Calculated properties

Crystal & Symmetry & System & experimental value & Functional & Calculated bandgap [eV] \\
\hline
AgAuBr4 & I4/mcm & - & - & HSE & 1.29 \\
NbW & Pm-3m & - & - & r²SCAN & 0.00 \\
La(OH)Se & P21/m & - & - & r²SCAN & 2.81 \\
RbHgCl2 & Cmmm & - & - & HSE & 2.95 \\
Li8HfO6 & R-3 & - & - & HSE & 7.14 \\
MoTcTe2 & P-6 & - & - & r2SCAN+rVV10 & 0.00 \\
(BrCl)2(BrF3) & P1 & - & - & HSE & 3.12 \\
HCl & R-3c & - & - & r2SCAN+D4 & 6.20 \\
FeSb2 & Pnnm & spin polarization neglected & FeSb2 (Pnnm): band gap 0.03 eV (single crystal, thermally activated resistivity) & r²SCAN & 0.11 \\
Ta3S & P4/nmm & - & - & r²SCAN & 0.00 \\
KBi(SO4)2 & P-3 & - & - & HSE & 5.90 \\
PdPo & P63/mmc & - & - & r²SCAN & 0.00 \\
ordered Mg0.6Hg0.4 & P4/mbm & - & - & r²SCAN & 0.00 \\
GaSeCl & Pca21 & - & - & HSE06+D3 & 3.97 \\
Ga3Si5P2 & Pmma & - & - & GGA-PBEsol & 0.00 \\
rock-salt LuSe & Fm-3m & - & - & r²SCAN & 0.00 \\
Mg3ZnO4 & Cmmm & - & - & HSE & 5.29 \\
CaZr(BO3)2 & R-3 & - & - & HSE & 6.32 \\
GaSb(PO4)2 & C2 & - & - & DD-r2SCANH with spin-orbit coupling & 7.37 \\
TiGeO3 & R-3 & - & - & HSE & 1.92 \\
Ni2PdGa2 & P3m1 & - & - & GGA-PBE & 0.00 \\
YBi2O3Cl3 & Pmmn & - & - & r2SCAN+D4 & 3.61 \\
K2Be2TeS4 & Cmcm & - & - & HSE & 2.52 \\
UTc3C & Pm-3m & - & - & r²SCAN & 0.00 \\